BS (Fmm2) by SevenNet-0+D3(BJ) (machine-learned potential) => volume 14 Å³/atom
Cs2ThPbSeS3 (Pm) by r²SCAN+SOC => volume 33 Å³/atom
Cs2Te (Pnma) by GGA-PBEsol => volume 50 Å³/atom
CsHgBiBr3Cl3 (P1) by r²SCAN => volume 40 Å³/atom
In2Sc3P3N2 (C2/m) by PET-OMAD-S (machine-learned potential) => volume 17 Å³/atom
bismuth(III) sulfide (R-3c), -0.8% uniaxial strain along [0001] by rSCAN => volume 28 Å³/atom; vs measured: unstrained Bi2S3 (Pnma): volume = 25.36 Å³/atom (diffraction)
W2S (P4/nmm) by rev-vdW-DF2 => volume 16 Å³/atom
Y2ZnAl3 (P6_3/mmc) by PET-OMAD-S (machine-learned potential) => volume 19 Å³/atom
ordered Sn0.5Ge0.2Si0.3 (R3m) by r²SCAN => volume 28 Å³/atom
ZnAlBO4 (I-4) by PET-MAD-S 1.6 (machine-learned potential) => volume 10 Å³/atom
ordered Ba0.5Ca0.5S (R-3m) by r²SCAN => volume 28 Å³/atom
Be2CdZn2Se5 (R3m) by optB88-vdW => volume 22 Å³/atom